## orthorhombic Cd4Te3Se [Pmm2]
r2SCAN+rVV10 results
κph,a (300 K, r2SCAN BTE): 3.91 W m⁻¹ K⁻¹
component of the lattice thermal conductivity tensor along b at 300 K (DFT-r2SCAN, BTE): 3.47 W m⁻¹ K⁻¹
lattice contribution to the c-axis thermal conductivity at 300 K from Boltzmann transport theory at the r2SCAN level: 3.60 W m⁻¹ K⁻¹
κ-weighted median phonon MFP (r2SCAN, BTE, 300 K): 126.5 nm
isotope-pure κph at T = 300 K, averaged over directions (BTE, r2SCAN): 3.69 W m⁻¹ K⁻¹
relative weight of four-phonon processes in the scattering of heat-conducting phonons at 300 K (r2SCAN Boltzmann transport): 30.0 %

## icosahedral boron arsenide (B6As)
DFT (r2SCAN) results
κph,a (300 K, r2SCAN BTE): 147.90 W m⁻¹ K⁻¹
component of the lattice thermal conductivity tensor along b at 300 K (DFT-r2SCAN, BTE): 147.90 W m⁻¹ K⁻¹
lattice contribution to the c-axis thermal conductivity at 300 K from Boltzmann transport theory at the r2SCAN level: 121.77 W m⁻¹ K⁻¹
κ-weighted median phonon MFP (r2SCAN, BTE, 300 K): 546.3 nm
isotope-pure κph at T = 300 K, averaged over directions (BTE, r2SCAN): 150.35 W m⁻¹ K⁻¹
relative weight of four-phonon processes in the scattering of heat-conducting phonons at 300 K (r2SCAN Boltzmann transport): 1.0 %
experiment: thermal conductivity 1.2 W/(cm K) (boron carbide type, rhombohedral, 300 K, crystal orientation not reported), thermal conductivity 1.2 W/(cm K) (rhombohedral)

## monoclinic copper diphosphide [P21/c]
DFT (r2SCAN) results
κph,a (300 K, r2SCAN BTE): 3.16 W m⁻¹ K⁻¹
component of the lattice thermal conductivity tensor along b at 300 K (DFT-r2SCAN, BTE): 2.64 W m⁻¹ K⁻¹
lattice contribution to the c-axis thermal conductivity at 300 K from Boltzmann transport theory at the r2SCAN level: 3.02 W m⁻¹ K⁻¹
κ-weighted median phonon MFP (r2SCAN, BTE, 300 K): 54.8 nm
isotope-pure κph at T = 300 K, averaged over directions (BTE, r2SCAN): 2.84 W m⁻¹ K⁻¹
relative weight of four-phonon processes in the scattering of heat-conducting phonons at 300 K (r2SCAN Boltzmann transport): 22.7 %
experiment: thermal conductivity 4.66 W/(m K) (single crystal, in the basal plane, 300 K, less the electrons' part, steady-state comparative method), thermal conductivity 3.57 W/(m K) (single crystal, along a, 300 K, less the electrons' part, steady-state comparative method)

## tetragonal Cu2GaAlS4 [I-4]
r2SCAN+rVV10 results
κph,a (300 K, r2SCAN BTE): 9.23 W m⁻¹ K⁻¹
component of the lattice thermal conductivity tensor along b at 300 K (DFT-r2SCAN, BTE): 9.23 W m⁻¹ K⁻¹
lattice contribution to the c-axis thermal conductivity at 300 K from Boltzmann transport theory at the r2SCAN level: 8.86 W m⁻¹ K⁻¹
κ-weighted median phonon MFP (r2SCAN, BTE, 300 K): 287.9 nm
isotope-pure κph at T = 300 K, averaged over directions (BTE, r2SCAN): 9.15 W m⁻¹ K⁻¹
relative weight of four-phonon processes in the scattering of heat-conducting phonons at 300 K (r2SCAN Boltzmann transport): 13.6 %

## Al2BiAs [I-42d]
r2SCAN+rVV10 results
κph,a (300 K, r2SCAN BTE): 20.30 W m⁻¹ K⁻¹
component of the lattice thermal conductivity tensor along b at 300 K (DFT-r2SCAN, BTE): 20.30 W m⁻¹ K⁻¹
lattice contribution to the c-axis thermal conductivity at 300 K from Boltzmann transport theory at the r2SCAN level: 17.19 W m⁻¹ K⁻¹
κ-weighted median phonon MFP (r2SCAN, BTE, 300 K): 351.7 nm
isotope-pure κph at T = 300 K, averaged over directions (BTE, r2SCAN): 19.26 W m⁻¹ K⁻¹
relative weight of four-phonon processes in the scattering of heat-conducting phonons at 300 K (r2SCAN Boltzmann transport): 10.7 %

## alpha-trisilicon tetranitride [P31c]
DFT (r2SCAN) results
κph,a (300 K, r2SCAN BTE): 139.73 W m⁻¹ K⁻¹
component of the lattice thermal conductivity tensor along b at 300 K (DFT-r2SCAN, BTE): 139.73 W m⁻¹ K⁻¹
lattice contribution to the c-axis thermal conductivity at 300 K from Boltzmann transport theory at the r2SCAN level: 183.24 W m⁻¹ K⁻¹
κ-weighted median phonon MFP (r2SCAN, BTE, 300 K): 665.1 nm
isotope-pure κph at T = 300 K, averaged over directions (BTE, r2SCAN): 158.21 W m⁻¹ K⁻¹
relative weight of four-phonon processes in the scattering of heat-conducting phonons at 300 K (r2SCAN Boltzmann transport): 1.4 %
experiment: thermal conductivity 59 W/(m K) (300 K)

## rhombohedral Ge2Se3 [R-3m]
r2SCAN+D4 results
remark: without scattering by electrons; metallic, and in good metals electrons carry most of the heat; the lattice part leaves out scattering by electrons, so may be too high
κph,a (300 K, r2SCAN BTE): 3.81 W m⁻¹ K⁻¹
component of the lattice thermal conductivity tensor along b at 300 K (DFT-r2SCAN, BTE): 3.81 W m⁻¹ K⁻¹
lattice contribution to the c-axis thermal conductivity at 300 K from Boltzmann transport theory at the r2SCAN level: 0.68 W m⁻¹ K⁻¹
isotope-pure κph at T = 300 K, averaged over directions (BTE, r2SCAN): 2.80 W m⁻¹ K⁻¹
lattice thermal conductivity along the most conductive direction at 300 K (dispersion-corrected r2SCAN): 3.8 W m⁻¹ K⁻¹

## tetragonal MgHgSi2P4 [I-4]
DFT (r2SCAN) results
κph,a (300 K, r2SCAN BTE): 7.28 W m⁻¹ K⁻¹
component of the lattice thermal conductivity tensor along b at 300 K (DFT-r2SCAN, BTE): 7.28 W m⁻¹ K⁻¹
lattice contribution to the c-axis thermal conductivity at 300 K from Boltzmann transport theory at the r2SCAN level: 7.10 W m⁻¹ K⁻¹
κ-weighted median phonon MFP (r2SCAN, BTE, 300 K): 182.9 nm
isotope-pure κph at T = 300 K, averaged over directions (BTE, r2SCAN): 7.32 W m⁻¹ K⁻¹
relative weight of four-phonon processes in the scattering of heat-conducting phonons at 300 K (r2SCAN Boltzmann transport): 15.2 %